{"compound": "Co3Ni4", "space_group": "Cmcm", "method": "DFT (r2SCAN)", "E_f [eV/atom]": -0.02}
{"compound": "K3Mg3Al5Ir4O24", "space_group": "#149", "method": "r2SCAN+rVV10", "remark": "the magnetic order is undecided", "maximum on-site magnetic moment [μ_B]": 1.15, "μ_0M_s [T]": 0.00}
{"compound": "NbCoP", "space_group": "#62", "method": "DFT (r2SCAN)", "average volume per atom [Å³ per atom]": 12.7}
{"compound": "Y3NiO6", "space_group": "P-1", "method": "r2SCAN+U", "total magnetic moment per atom [μB per atom]": 0.00}
{"compound": "Na2FeRh3O7", "space_group": "P63/mmc", "method": "r2SCAN+U", "bulk elastic modulus [GPa]": 155}
{"compound": "τ-MnAl", "method": "DFT (r2SCAN)", "average volume per atom [Å³ per atom]": 14.0}
{"compound": "Co3In4Ga3", "space_group": "#229", "method": "DFT (r2SCAN)", "calculated density [g/cm^3]": 7.84, "decomposition energy (negative if stable) [meV/atom]": 129, "cohesive energy per atom [eV/atom]": 3.21, "density of states at the Fermi level [per eV per atom]": 0.40}
{"compound": "Zr3PtB3", "space_group": "#166", "method": "DFT (r2SCAN)", "E_f [eV/atom]": -0.74}
{"compound": "Ag2Zn2SiO5", "space_group": "#7", "method": "DFT (r2SCAN)", "total magnetic moment per atom [μB per atom]": 0.00}
{"compound": "Zn3Ge3N4", "space_group": "#164", "method": "DFT (r2SCAN)", "calculated density [g/cm^3]": 6.01, "decomposition energy (negative if stable) [meV/atom]": 378, "cohesive energy per atom [eV/atom]": 3.41, "density of states at the Fermi level [per eV per atom]": 0.18}
{"compound": "Cu3GeO5", "space_group": "#10", "method": "DFT (r2SCAN)", "remark": "the magnetic order is undecided", "maximum on-site magnetic moment [μ_B]": 0.61, "μ_0M_s [T]": 0.00, "magnetic energy difference ΔE = E_other − EFM (lowest-energy other order) [meV per magnetic atom]": -31}
{"compound": "CaFeO2", "space_group": "#166", "method": "r2SCAN+U", "E_f [eV/atom]": -2.34}
{"compound": "Co2VO6", "space_group": "P-31m", "system": "double counting: fixed, bands: pbesol, kelvin: 600", "method": "PBEsol+DMFT at 600 K with a fixed double counting", "magnetic-ion contribution to the states at the poorer edge of the DMFT gap (0 if there is no gap or a wide band sets it) [%]": 0.00}
{"compound": "ThMnSi2", "space_group": "#63", "system": "double counting: fixed, bands: r2scan, kelvin: 600", "method": "r2SCAN+DMFT at 600 K with a fixed double counting", "magnetic-ion contribution to the states at the poorer edge of the DMFT gap (0 if there is no gap or a wide band sets it) [%]": 0.00}
{"compound": "Sr2WO4S", "space_group": "#2", "method": "DFT (r2SCAN)", "average volume per atom [Å³ per atom]": 18.1}
{"compound": "Sc4Ni18Si13", "space_group": "#12", "system": "ISPIN = 1", "method": "DFT (r2SCAN)", "calculated Eg [eV]": 0.00}
{"compound": "PbAuInO5", "space_group": "#2", "method": "r2SCAN+rVV10", "calculated density [g/cm^3]": 9.43, "decomposition energy (negative if stable) [meV/atom]": 101, "cohesive energy per atom [eV/atom]": 3.94}
{"compound": "CrB-type ScSi", "method": "DFT (r2SCAN)", "average volume per atom [Å³ per atom]": 18.1}
{"compound": "MnMoO4", "space_group": "Cmcm", "method": "DFT (r2SCAN)", "average volume per atom [Å³ per atom]": 13.8, "expt.": "MnMoO4 (C2/m): volume 14.23 Å³/atom (diffraction)"}
{"compound": "Sr-åkermanite (Sr2MgSi2O7)", "space_group": "P-421m", "system": "(102) surface", "method": "DFT (r2SCAN)", "remark": "perhaps lowered by a distortion", "specific surface energy [J/m^2]": 1.15}
{"compound": "Sc2S3", "space_group": "#167", "method": "r2SCAN+rVV10", "average volume per atom [Å³ per atom]": 21.0}
{"compound": "CrFeP2", "space_group": "#31", "method": "DFT (r2SCAN)", "average volume per atom [Å³ per atom]": 12.3}
{"compound": "Gd2Zn2O5", "space_group": "#166", "method": "DFT (r2SCAN)", "E_f [eV/atom]": -2.53}
{"compound": "Ru3P4", "space_group": "#15", "method": "r2SCAN+rVV10", "average volume per atom [Å³ per atom]": 14.6}
{"compound": "Be6P3N", "space_group": "#119", "method": "DFT (r2SCAN)", "total magnetic moment per atom [μB per atom]": 0.00}
{"compound": "orthorhombic CoSe2", "system": "double counting: fixed, bands: r2scan, kelvin: 600", "method": "r2SCAN+DMFT at 600 K with a fixed double counting, paramagnetic", "DMFT-calculated electronic gap of the paramagnet [eV]": 0.0, "largest persistent on-site moment along one axis in the paramagnetic DMFT solution [μ_B]": 0.71, "maximum DMFT instantaneous local moment √⟨m_z²⟩ [μ_B]": 1.48, "expt.": "CoSe2 (Pa-3): band gap 0 eV (a metal, no gap)"}
{"compound": "K3Fe2GaO6", "space_group": "#4", "method": "DFT (r2SCAN)", "average volume per atom [Å³ per atom]": 15.7}
{"compound": "GdBrF", "space_group": "#186", "system": "(10-11)-oriented surface", "method": "r2SCAN+rVV10", "remark": "may be polar", "specific surface energy [J/m^2]": 0.43}
{"compound": "Pt2CoGa", "space_group": "#139", "method": "DFT (r2SCAN)", "calculated density [g/cm^3]": 15.44, "decomposition energy (negative if stable) [meV/atom]": 2, "cohesive energy per atom [eV/atom]": 5.18, "density of states at the Fermi level [per eV per atom]": 0.25}
{"compound": "TiMnAuP", "space_group": "#11", "method": "r2SCAN+rVV10", "remark": "the magnetic order is undecided", "total magnetic moment per atom [μB per atom]": 0.55}
{"compound": "Ca2MgMn2O2N2", "space_group": "I4/mmm", "system": "(110) surface", "method": "DFT (r2SCAN)", "remark": "perhaps lowered by a distortion", "specific surface energy [J/m^2]": 1.63}
{"compound": "Cu3V4O12", "space_group": "#204", "method": "DFT (r2SCAN)", "calculated Eg [eV]": 0.00}